Computed values

1. monoclinic TeSe₅ (C2): hybrid DFT (HSE06) computed band gap 1.00 eV
2. orthorhombic Sc₂GeSe (Cmcm): DFT (r2SCAN) density 5.08 g/cm³, energy above competing phases 39 meV/atom, cohesive energy 5.00 eV/atom, states at Fermi level 0.40 per eV per atom
3. monoclinic Ti₂Zr₂C₃ (C2/m): r2SCAN with the coupling to phonons Sommerfeld coefficient γ in r2SCAN, with any correction for spin-orbit coupling 7.89 mJ/(mol K²)
4. orthorhombic Ni₅SrAs₃ (Cmcm): DFT (r2SCAN) volume 14.9 Å³/atom
5. rhombohedral PbCs₆F₈ (R3̄): PBE0, of the electrons alone, at long wavelengths birefringence 0.003, refractive index 1.524
6. monoclinic ThK₂S₃ (C2/m): DFT (r2SCAN) density 3.86 g/cm³, energy above competing phases -108 meV/atom, cohesive energy 4.73 eV/atom
7. monoclinic ZnAg₂GeSeS₃ (Cm): hybrid DFT (HSE06) computed least direct gap 1.41 eV
8. LiNiVO4 (P4322): r2SCAN+U shear modulus 73 GPa, Young's modulus 185 GPa
9. zinc-blende CdSe (F-43m): r2SCAN+rVV10 formation energy -0.73 eV/atom; vs measured: CdSe (P63mc): formation enthalpy -0.741 eV/atom (298 K, experimental value quoted from handbooks)
10. beta-GaO₂H: DFT (r2SCAN) highest vibration at Γ, without the longitudinal shift 2749 cm⁻¹, strongest Raman line between 120 and 400 cm⁻¹ 212 cm⁻¹, scattering efficiency of the strongest Raman line between 120 and 400 cm⁻¹ 45.8 10⁻⁹ per cm and steradian, share of the strongest Raman line between 120 and 400 cm⁻¹ in the spectrum's area 20 %, scattering efficiency of all the Raman lines between 120 and 400 cm⁻¹, longitudinal ones aside 85.3 10⁻⁹ per cm and steradian
11. orthorhombic MoTi₃ (Cmcm): DFT (r2SCAN) density 6.05 g/cm³, energy above competing phases 54 meV/atom, cohesive energy 4.93 eV/atom, states at Fermi level 1.24 per eV per atom
12. hexagonal IrTc (P6̄m2): Ziman's formula (on r2SCAN's electron-phonon coupling, with PBEsol's spin-orbit correction) rise of the phonon-limited resistivity with temperature at 300 K in r2SCAN, with any correction for spin-orbit coupling 0.376 % per K
13. monoclinic ZnN₆ (C2), (100) surface plane: DFT (r2SCAN) surface energy 0.37 J/m2
14. orthorhombic Zn₉Mg₂Ca₃ (Immm): DFT (r2SCAN) resistivity at 300 K of a square wire 8 nm wide in r2SCAN, with any correction for spin-orbit coupling 33.2 μΩ cm, Drude lifetime of the electrons at 300 K in r2SCAN, with any correction for spin-orbit coupling 11.4 fs, phonon-limited resistivity at 77 K by Ziman's formula in r2SCAN, with any correction for spin-orbit coupling 3.90 μΩ cm, plasma energy in r2SCAN, with any correction for spin-orbit coupling 4.41 eV, rise of the phonon-limited resistivity with temperature at 300 K in r2SCAN, with any correction for spin-orbit coupling 0.355 % per K, ratio of the highest to the lowest resistivity by direction in r2SCAN, with any correction for spin-orbit coupling 1.47
15. K2NiF4-type Ba2RuO4 (I4/mmm): DFT (r2SCAN) formation energy -2.30 eV/atom
16. monoclinic Ga₂Ca₂GeO₇ (P2₁): DFT (r2SCAN) bulk modulus 94 GPa
17. monoclinic Fe₂Se₃O₁₂ (P2₁/c): r2SCAN+U net magnetic moment 0.00 μB/atom
18. hexagonal MoTiN₂ (P6₃/mmc), temperature: 300, mass of: N, mass: 3.0: Boltzmann equation in r2SCAN, with N's mass set to 3 mean width of the phonons, as a share of their frequency, at 300 K by the Boltzmann equation in r2SCAN, with one element's mass changed 0.29 %, share of the lattice thermal conductivity that is tunnelling between modes at 300 K by the Boltzmann equation in r2SCAN, with one element's mass changed 0.12 %, share of the heat-carrying phonons' scattering that is by four-phonon collisions at 300 K by the Boltzmann equation in r2SCAN, with one element's mass changed 2.6 %, free path beyond which half of the heat is carried at 300 K by the Boltzmann equation in r2SCAN, with one element's mass changed 165.9 nm
19. orthorhombic SnRb₂O₂ (P2₁2₁2₁): DFT (r2SCAN) shear modulus 14 GPa, Young's modulus 35 GPa
20. chalcopyrite-type ZnGeP₂, carriers: electrons: HSE06 with spin-orbit coupling where it matters, at 300 K density-of-states mass of the electrons in HSE06 0.99 mₑ
21. orthorhombic Sc₅As₄Te (Immm): r2SCAN+rVV10 net magnetic moment 0.00 μB/atom
22. CaZn2N2 (P-3m1): hybrid DFT (HSE06) volume 12.3 Å³/atom
23. β-Sn (I41/amd): DFT (r2SCAN) width of the hyperbolic range of photon energy 0.00 eV, chroma C* 1, lightness L* 93.8, redness a* -1, yellowness b* -1, least plasma energy over polarisations 8.53 eV
24. trigonal HfIn₂F₆ (P3̄m1): HSE06+D3 highest vibration at Γ, without the longitudinal shift, in HSE06 618 cm⁻¹, share of the strongest infrared line in the strength of all, in HSE06 55 %, strength of the strongest infrared line in HSE06 2340 km/mol per formula unit, strength per volume of all the infrared lines in HSE06 22.25 km/mol per Å³, frequency of the strongest infrared line in HSE06 434 cm⁻¹